At the HSE06@PBE level, a (110)-oriented surface of aluminum nitride in F4̄3m (6.2 Å film) shows a computed smallest direct gap of 3.997 eV. In experiments on AlN (F-43m), the smallest direct gap is 5.93 eV (film, spectroscopic ellipsometry). At the DFT (PBEsol) level, a (112̄0)-oriented surface of ordered MgS₀.₅Se₀.₂₅Te₀.₂₅ in P3m1 (4.2 Å film) shows a computed smallest direct gap of 3.150 eV. According to HSE06@PBE, a (010) film of ordered Mg₀.₅Zn₀.₅O (about 11 Å thick ({10-10} on the underlying hexagonal axes)) has a computed smallest direct gap of 3.494 eV. According to DFT (PBE), the (11-20) surface of Cd2SeTe in P3m1 (4.5 Å film) has a computed smallest direct gap of 2.150 eV. At the HSE06@PBE level, a (112̄0)-oriented surface of ordered Mg₀.₂₅Cd₀.₂₅Zn₀.₅S in P3m1 (9.8 Å film) shows a computed smallest direct gap of 3.366 eV. According to SCAN, BeSnAs2 in R3m has a computed smallest direct gap of 0.218 eV. At the HSE06@PBE level, a (110)-oriented surface of zinc blende Si₀.₅Sn₀.₅ (6.4 Å film, hydrogen-capped) shows a computed smallest direct gap of 2.098 eV. According to HSE03, a sheet of ordered WS₁.₅Te₀.₅ in Pmc2₁ (2 layers) has a computed smallest direct gap of 1.120 eV. At the HSEsol level, a (010)-oriented surface of Ti₂CaO₅ in Pmmn (17.6 Å film) shows a computed smallest direct gap of 4.858 eV. At the DFT (PBE) level, a (100) film of SnGeSiN4 (about 14 Å thick (on the ordered crystal's own axes), with Pb for the outermost Sn) (remark: doubtful: the gap is so narrow that the bands may be crossed or inverted) shows a computed smallest direct gap of 0.088 eV. According to PBE0@PBE, hafnium oxide in C2/m has a computed smallest direct gap of 7.888 eV. Experimentally, HfO2 (phase not stated) has a smallest direct gap of 5.9 eV. According to PBE0, a (112̄0)-oriented surface of InScYN₃ in P3m1 (10.0 Å film) has a computed smallest direct gap of 2.600 eV.